r2SCAN run on 2H-YCuO2 finished: lattice parameter a = 3.531 Å, unit-cell edge length c = 11.37 Å, ρ = 4.991 g/cm^3, average distance from each atom to its closest neighbor = 1.933 Å, shortest Cu nearest-neighbour distance = 1.816 Å, first-shell Cu bond distance (max.) = 1.816 Å; vs observed: a = 3.522, c = 11.42 Å (powder)
rev-vdW-DF2 run on TaMoN2 (space group Pmm2), Pmm2 order with 33% unlike pairs (remark: doubtful: it includes the strain energy of another functional's geometry) finished: energy relative to the Pmm2 ordering with 17% unlike pairs = -2.700 meV atom⁻¹
HSE06 run on NaCl-type PuSb finished: DOS near E_F (about ±0.2 eV) = 1.473 states/eV per atom, spin polarization ratio near the Fermi energy = 88.74 %, highest spin magnetic moment among all atomic sites = 5.106 μB; vs observed: ordered moment 0.75 μB (NaCl type, for Pu, ferromagnetic phase)
r2SCAN run on Co2PdPtNi5 (space group P-1, triclinic), P-1 order with 0% unlike pairs finished: ΔE_f = -0.02 eV/atom